First-principles data

| Formula | Space group | Case | observed | Theory | Remark | Result |
|---|---|---|---|---|---|---|
| tetragonal RuIrGe | P4/nmm, No. 129 | - | - | DFT-PBEsol | - | V/N 14.7 Å³/atom |
| In2SeS | P-6m2 | +1.6% biaxial strain in the (0001) plane | - | PBE+D3 | - | V/N 29.2 Å³/atom |
| IrIn2 | Fddd | +1.6% biaxial strain in the (010) plane, other dimensions held | - | DFT-PBE | - | average nearest-neighbor distance ⟨dNN⟩ 2.796 Å; min. Ir–1NN distance 2.757 Å; largest Ir–ligand distance in the first coordination shell 2.904 Å |
| In3GaSe3S | P3m1 | - | - | PBE+D3(BJ) | - | unit-cell parameter a 3.928 Å; c-axis lattice parameter 16.35 Å; theoretical density 5.193 g/cm^3; average nearest-neighbor distance ⟨dNN⟩ 2.585 Å; min. S–1NN distance 2.545 Å; largest S–ligand distance in the first coordination shell 2.545 Å |
| ferroelectric LiTaO₃ | - | - | shear modulus 92.02 GPa (trigonal, 298 K, Hill average of single-crystal elastic constants), Young's modulus 200 GPa (approximate value), C11 228 GPa (single crystal), C12 47 GPa (single crystal, 298 K), C13 80 GPa (single crystal, 298 K, constant field) | DFT-PBEsol | - | arithmetic mean of the Voigt and Reuss shear moduli 91.34 GPa; Young's modulus (Voigt–Reuss–Hill average) 222.5 GPa; stiffness matrix element C11 236.0 GPa; stiffness matrix element C12 51.83 GPa; stiffness matrix element C13 86.15 GPa |
| tetragonal Ga₃AlN₄ | P4̄m2, No. 115 | - | Ga3AlN4 (alloy, P63mc): band gap 3.95 eV (film, 106 nm, 300 K, spectroscopic ellipsometry) | DFT (LDA) | - | computed bandgap energy 2.36 eV |
| tetragonal HfSnS₄ | P4̄m2, No. 115 | under 1.5 GPa pressure | - | DFT-PBE | - | V/N 21.6 Å³/atom |
| tetragonal LLTO (LiLaTi₂O₆) | - | - | - | DFT-PBE | without LO-TO splitting | top zone-centre optical mode 771 cm⁻¹ |
| FeB-type TiSi | Pnma, No. 62 | under uniaxial strain of +3% in the [001] direction, other dimensions fixed | - | DFT (r2SCAN) | without LO-TO splitting | top zone-centre optical mode 448 cm⁻¹ |
| NiAs-type CrTe | P6₃/mmc, No. 194 | - | ordered moment 2.45 μB (NiAs type, for Cr) | DFT (LDA) | - | electronic density of states near the Fermi level (within about 0.2 eV) 0.737 states/eV per atom; mean Fermi velocity ⟨vF⟩ 3.751 10⁵ m/s; spin polarization P close to the Fermi level 37.77 %; max. atomic spin moment ms 3.377 Bohr magnetons |
| ZrAsBr | - | sheet, -1.2% uniaxial strain in its plane, at right angles to a shortest lattice vector | - | PBE0@PBE | doubtful | CBM depth below vacuum 2.79 eV |
| LiAgSe | P21 | +0.5% biaxial strain in the (001) plane | - | DFT-PBEsol | - | V/N 18.2 Å³/atom |
| orthorhombic KBiSn₂O₆ | Amm2, No. 38 | [010] axis strained uniaxially by -2% | - | DFT-PBE | - | V/N 14.1 Å³/atom |
| orthorhombic Pb₂Mg₃S₄Se | Imm2, No. 44 | - | - | DFT-PBE | - | computed bandgap energy 1.09 eV |
| eta2-AlCu | - | initial space group P1̄ | - | DFT-PBE | - | electronic density of states near the Fermi level (within about 0.2 eV) 0.224 states/eV per atom |
| rhombohedral CdSnO₃ | R32, No. 155 | under biaxial strain of +3% in the (0001) plane, other dimensions fixed | - | MACE-MPA-0 (machine-learned potential) | - | strain energy per atom 24.96 meV per atom; average of the two in-plane principal stresses (tension taken as positive) 9.314 GPa |